{"formula": "Ge2Pt2Y", "sg": "I4/mmm", "xc": "r2SCAN+SOC", "DOS within ~0.2 eV of EF [states/eV per atom]": 0.488}
{"formula": "Cr3Au5", "sg": "Cmmm", "case": "at 6 GPa", "xc": "r2SCAN", "remark": "not the ground state", "mean atomic volume [Å³ per atom]": 16}
{"formula": "Bi4Cd5Sr", "sg": "P-3m1", "xc": "vdW-DF", "theoretical electronic band gap [eV]": 0.0}
{"formula": "Nb3S2", "sg": "I4/mmm", "xc": "LDA (VWN)", "DOS within ~0.2 eV of EF [states/eV per atom]": 0.500}
{"formula": "Co2Sc2Zr3", "sg": "C2/m", "xc": "r2SCAN", "mean atomic volume [Å³ per atom]": 20}
{"formula": "AuOSY", "sg": "Cmme", "xc": "SevenNet-l3i5 (machine-learned potential)", "remark": "without LO-TO splitting", "highest Γ-point phonon frequency [cm⁻¹]": 484}
{"formula": "Al4AsGa2P5", "sg": "P3m1", "xc": "r2SCAN", "polycrystalline transverse sound velocity [km s⁻¹]": 4.052, "θD from the mean sound velocity [K]": 487.1}
{"formula": "3R-CuO2Sc", "xc": "PBEsol", "mean atomic volume [Å³ per atom]": 13, "experiment": "volume 12.75 Å³/atom (diffraction)"}
{"formula": "B4CrNb4Os", "sg": "P4/m", "xc": "r2SCAN", "mean atomic volume [Å³ per atom]": 12}
{"formula": "OSe4Y5", "sg": "I4/m", "xc": "r2SCAN+D3(BJ)-ATM", "mean atomic volume [Å³ per atom]": 22}
{"formula": "Ga2GeO6Zn", "sg": "P-3m1", "xc": "r2SCAN+D3(BJ)", "remark": "doubtful: so small a gap may close between the k-points", "theoretical electronic band gap [eV]": 0.0}
{"formula": "AsFO", "sg": "P21", "xc": "LDA", "theoretical electronic band gap [eV]": 3.6}
{"formula": "Fe2PdPtTe8", "sg": "C2/m", "case": "+2% biaxial strain in (001), no Poisson relaxation", "xc": "PBEsol", "remark": "doubtful", "mean distance to the closest neighbouring atom [Å]": 2.590, "shortest center-to-vertex distance in the Te coordination polyhedron [Å]": 2.551}
{"formula": "HfZrSi4C6", "sg": "Cm", "xc": "HSE06", "shortest center-to-vertex distance in the Hf coordination polyhedron [Å]": 2.123, "largest Hf–ligand distance in the first coordination shell [Å]": 2.192}
{"formula": "L1₂-ordered AgPt3", "xc": "PET-OMAD-S (machine-learned potential)", "mean atomic volume [Å³ per atom]": 15, "experiment": "volume 14.83 Å³/atom (diffraction)"}
{"formula": "InIr7", "sg": "Fm-3m", "case": "keeping the Pt7In lattice", "xc": "PBEsol", "Voigt–Reuss–Hill shear modulus [GPa]": 144.5, "modulus of elasticity (Hill average) [GPa]": 363.2, "second-order elastic constant C11 [GPa]": 400.2, "second-order elastic constant C12 [GPa]": 173.4, "second-order elastic constant C44 [GPa]": 169.9, "polycrystalline Poisson's ratio ν (Hill average)": 0.257}
{"formula": "FeO3Tl", "sg": "R-3", "xc": "r2SCAN", "maximum site-projected spin moment [Bohr magnetons]": 2.416}
{"formula": "Ge3Si2", "sg": "R3m", "case": "1.5 GPa", "xc": "HSE06", "volume strain εV [%]": -1.718}
{"formula": "Co3Mn2", "sg": "R-3m", "xc": "r2SCAN", "mean atomic volume [Å³ per atom]": 12}
{"formula": "Al3Cu2Pt", "sg": "P-3m1", "xc": "PBEsol", "mean atomic volume [Å³ per atom]": 13}
{"formula": "CoHf2Ir2MoSi3", "sg": "Amm2", "xc": "r2SCAN-L", "DOS within ~0.2 eV of EF [states/eV per atom]": 0.438, "DOS spin polarization near EF [%]": -8.78, "maximum site-projected spin moment [Bohr magnetons]": 0.556}
{"formula": "Au6InSn", "sg": "Pmmm", "xc": "PBEsol", "DOS within ~0.4 eV of EF [states/eV per atom]": 0.336, "relative energy vs. I4/mmm ordering [meV atom⁻¹]": 2.215}
{"formula": "Mg2S2Te3Zn3", "sg": "R3m", "case": "uniaxial strain ε = -3% along [1-100]", "xc": "PBEsol", "orientationally averaged effective hole mass (harmonic average) [m_e]": 0.267, "strain energy [meV atom⁻¹]": 4.359, "σ (uniaxial, tension positive) [GPa]": -1.706}
{"formula": "BaO2Sr", "sg": "P-6m2", "case": "uniaxial strain ε = +2% along [11-20]", "xc": "PBEsol", "strain energy [meV atom⁻¹]": 2.006, "σ (uniaxial, tension positive) [GPa]": 1.828}
{"formula": "Ge2Ta2Ti", "sg": "P4/mbm", "case": "strained +6.75% in shear between [001] and [100]", "xc": "PBEsol", "theoretical electronic band gap [eV]": 0.0}
{"formula": "B6As", "sg": "R-3m", "case": "+1.5% shear strain between [0001] and [11-20]", "xc": "HSE06@PBE", "theoretical lowest direct bandgap [eV]": 3.532, "experiment": "B6As (R-3m): smallest direct gap 3.46 eV (film, room-temperature spectroscopic ellipsometry)"}
{"formula": "magnesium ditantalate (MgTa2O6)", "sg": "P42/mnm", "case": "under biaxial strain of -4.5% in the (001) plane", "xc": "HSE06", "effective mass of electrons [m_e]": 1.25}
{"formula": "Cd2GeP4Sn", "sg": "Aem2", "xc": "PET-OMat-S+D3(BJ) (machine-learned potential)", "formation energy per atom [eV atom⁻¹]": 0.0}
{"formula": "Ga2CrTeO8", "sg": "Cmmm", "case": "+1.2% biaxial strain in the (001) plane", "xc": "PBEsol", "remark": "doubtful: two programs disagree under PBEsol", "strain energy [meV atom⁻¹]": -5.798}
{"formula": "Cr4C3O", "sg": "Cmmm", "xc": "PBEsol", "magnetization M [μB per atom]": 0.6}
{"formula": "pyrite-type silicon diphosphide", "xc": "PBEsol+SOC", "DOS within ~0.4 eV of EF [states/eV per atom]": 0.131}
{"formula": "Cu5Ir2Ni", "sg": "Pmmm", "case": "keeping the NiAg2Cu5 lattice", "xc": "r2SCAN", "DOS within ~0.2 eV of EF [states/eV per atom]": 1.006}